DFT results

Within SevenNet-0 (machine-learned potential), rutile MnF2 (#136) (remark: without LO-TO splitting) is found to have a top zone-centre optical mode of 404 cm-1. In experiments on it, the highest zone-centre phonon is 476 cm⁻¹ (rutile, single crystal, 298 K, B2g, highest Raman-active mode; infrared modes not listed, Raman scattering).
Li2IrMg (#216) was studied in DFT (PBEsol) (remark: without LO-TO splitting), where its top zone-centre optical mode equals 405 cm-1.
RbNaMnH6 (F-43m) was studied in WC (remark: without LO-TO splitting), where its top zone-centre optical mode equals 1718 cm-1.
trigonal Te (P3221) was studied in PET-MAD-S 1.6 (machine-learned potential) (remark: doubtful: it relaxed to a cell whose proportions differ from the given one's by over 8%; without LO-TO splitting), where its top zone-centre optical mode equals 138 cm-1. In the lab, Te (P3221) shows a highest zone-centre phonon of 141 cm⁻¹ (Raman at room temperature).
Within hybrid DFT (HSE06), Rh7Au (Fm-3m) (remark: without LO-TO splitting) is found to have a top zone-centre optical mode of 242 cm-1.
Within r2SCAN+D3(BJ), C16H6F4N2O2 (#14) (4 GPa) (remark: without LO-TO splitting) is found to have a top zone-centre optical mode of 3414 cm-1.
SnAgZr (#62) was studied in PET-OMAD-S (machine-learned potential) (remark: without LO-TO splitting), where its top zone-centre optical mode equals 212 cm-1.
Within PET-OMat-S (machine-learned potential), Sn5CuSb4 (#139) (remark: without LO-TO splitting) is found to have a top zone-centre optical mode of 206 cm-1.
NbIr2Ge2 (#139) was studied in hybrid DFT (HSE06) (remark: without LO-TO splitting), where its top zone-centre optical mode equals 370 cm-1.
Within r2SCAN+D3(BJ), Mo2S2SeTe (#156) ((0001) plane strained biaxially by -3%) (remark: without LO-TO splitting) is found to have a top zone-centre optical mode of 448 cm-1.
Ti4C2PSe (#187) was studied in DFT (PBEsol) (remark: without LO-TO splitting), where its top zone-centre optical mode equals 597 cm-1.
LuSb2O4Cl (#123) was studied in DFT (PBEsol) (remark: without LO-TO splitting), where its top zone-centre optical mode equals 560 cm-1.